Calculated properties

At the PET-OMat-S (machine-learned potential) level, BaPb2P2 [P-3m1] shows a Voigt–Reuss–Hill shear modulus of 11.54 GPa, a Hill-averaged Young's modulus of 30.70 GPa, an elastic stiffness c11 of 61.47 GPa, an elastic stiffness c12 of 22.34 GPa, an elastic stiffness c13 of 9.35 GPa and an elastic stiffness c33 of 65.78 GPa. According to DFT-PBEsol, ZrNbN2 [Amm2] has a mean atomic volume of 11 Å^3/atom. According to DFT-PBEsol, tantalum pentoxide (Ta2O5) [Pmm2] (+2.4% biaxial strain in the (001) plane) has a calculated E_g (direct) of 2.422 eV. Experiment gives unstrained Ta2O5 (Amm2) a band gap of 4.0 eV (powder, diffuse reflectance). At the DFT-PBEsol level, Ni7Ge2Si2 [P3m1] (at 6 GPa) shows a mean density of states in a window of roughly ±0.4 eV centred on E_F of 0.493 states/eV per atom. According to PBE+U, CaFeAlO4 [Ccc2] has a maximum local spin moment of 4.220 Bohr magnetons. According to PET-OMat-S (machine-learned potential), CoB [Cmcm] (+2.4% uniaxial strain along [100]) has a mean atomic volume of 8 Å^3/atom. When unstrained CoB (Pnma) is measured, the volume is 7.86 Å³/atom (diffraction). According to SevenNet-0 (machine-learned potential), TiVCo2 [Pmm2] has a lowest q = 0 optical phonon frequency ν_opt (minus sign if imaginary) of 68.81 1/cm. At the DFT-r2SCAN level, Al4PSb3 [Pmm2] shows a calculated band-gap energy of 0.9 eV. At the DFT-PBE level, Na2LiF3 [P-3m1] (-2% biaxial strain in the (0001) plane) shows a unit-cell edge length a of 3.108 angstrom, a c of 7.937 angstrom, a crystallographic density D_x of 2.750 g/cm³, an average nearest-neighbor distance ⟨d_NN⟩ of 2.205 angstrom, a shortest F–neighbor distance in the first coordination shell of 2.124 angstrom and a longest F bond length in the first coordination shell of 2.286 angstrom. According to PET-OMat-S (machine-learned potential), TaVFe2 [P4/mmm] has a lowest q = 0 optical phonon frequency ν_opt (minus sign if imaginary) of 117.7 1/cm. According to SCAN, CoZnO2 [P3m1] (P3m1 order with 17% unlike pairs) has a net magnetic moment μ of 0.8 μB per atom. According to DFT-PBEsol, CdZnS2 [P3m1] (at 6 GPa) has a harmonic average of the effective mass of holes over crystal directions of 0.410 m_0. According to PET-OMat-S (machine-learned potential), ScBi2FeO6 [R3] (+1% biaxial strain in the (0001) plane) (remark: not the ground state) has a total energy per atom referenced to zero strain of 2.342 meV atom⁻¹ and an average of the two in-plane principal stresses (tension taken as positive) of 2.694 GPa. According to r²SCAN+D3(BJ), Mo2SeTe3 [Pm] (+1% biaxial strain in the (001) plane) has a calculated band-gap energy of 0.0 eV. At the DFT (LDA) level, potassium dichloroargentate (KAgCl2) [P-3m1] shows a harmonic average of the effective mass of holes over crystal directions of 1.228 m_0. According to WC, AgZn3B [P6/mmm] (at 6 GPa) has a mean density of states in a window of roughly ±0.2 eV centred on E_F of 0.193 states/eV per atom.